Computed values

AuSn2As3 in Cc
functional: r²SCAN+rVV10
volume per atom: 27.1 A^3/atom

otavite (CdCO3) in R-3c, No. 167
functional: r2SCAN meta-GGA
volume per atom: 11.5 A^3/atom
experiment: volume = 11.39 Å³/atom (diffraction)